Computed values

When LiBiO2 in P-6m2 is calculated with PBE+D3(BJ) (remark: doubtful), the theoretical band gap Eg is 1.23 eV.
When monoclinic Zn5SeTe4 in C2/m, #12 is calculated with DFT (PBE), the mean atomic volume is 23.2 Å^3/atom.
When orthorhombic InAl5P2As4 in Pmm2, #25 (biaxially strained by +1.2% in the (010) plane) is calculated with DFT (PBEsol), the mean atomic volume is 23.3 Å^3/atom.
We ran DFT (PBEsol) on β-pyrochlore CsW2O6 (remark: doubtful: the average over energy may be far from the value at the Fermi level itself, and can even change the other way) and found that its density of electronic states g(E) within roughly 0.4 eV on either side of the Fermi level is 0.507 states/eV per atom.
We ran PET-MAD-S 1.6 (machine-learned potential) on RbBaInP2 in P-4m2 and found that its lowest optical phonon frequency at Γ (imaginary shown as negative) is -70.36 cm-1.
We ran PET-OMAD-S+D3(BJ) (machine-learned potential) on trigonal HgZnS2 in P3m1, #156 (remark: without LO-TO splitting) and found that its highest-frequency Γ mode without LO–TO splitting is 340 cm-1.
When Cu3TaTe4 in P-43m is calculated with DFT (PBE), the theoretical lowest direct bandgap is 1.600 eV.
When orthorhombic HfSi3O8 in Cmmm, #65 is calculated with DFT (PBE), the mean atomic volume is 9.2 Å^3/atom.
When MgInGaO4 in R3m is calculated with SevenNet-l3i5+D3(BJ) (machine-learned potential), the lowest optical phonon frequency at Γ (imaginary shown as negative) is 96.01 cm-1.
When Hf6CN3 in Pm (+0.75% biaxial strain in the (100) plane) is calculated with DFT (PBEsol), the theoretical band gap Eg is 0.00 eV.
When monoclinic InCu7O4 in C2/m, #12 is calculated with MACE-MPA-0 (machine-learned potential), the bulk modulus K is 66 GPa.
When monoclinic HfSnP2I2 in Pm, #6 is calculated with r2SCAN meta-GGA (remark: doubtful: it includes the strain energy of another functional's geometry), the heat of formation is -0.48 eV/atom.
We ran GW (G₀W₀@LDA) on hexagonal WMoS4 in P-6m2, #187 ((0001) biaxial strain, ε∥ = +2%, ε⊥ = 0) and found that its theoretical band gap Eg is 1.12 eV. In experiments on unstrained WMoS4 (alloy, P63/mmc), the band gap is 1.4 eV (photoluminescence at ambient conditions).
We ran r²SCAN+D3(BJ)-ATM on δ3-MoN (-1% [0001] uniaxial strain) and found that its theoretical band gap Eg is 0.00 eV. As measured, unstrained MoN (hexagonal, ordered, P63mc) has a band gap of 0 eV (a metal, no gap).
We ran DFT (PBE) on bcc Ag and found that its ρ is 9.928 g cm⁻³, its nearest-neighbor distance averaged over all atoms is 2.862 angstrom, its a-axis length is 3.304 angstrom and its ⟨d⟩ from the Ag site to its 8 NNs is 2.862 angstrom. Experiment gives Ag (cubic close-packed, Fm-3m) a density of 10.5 g/cm³.
When kesterite Cu2NiSnSe4 (biaxially strained by +0.5% in the (110) plane) is calculated with PET-OMat-S (machine-learned potential), the mean atomic volume is 22.7 Å^3/atom.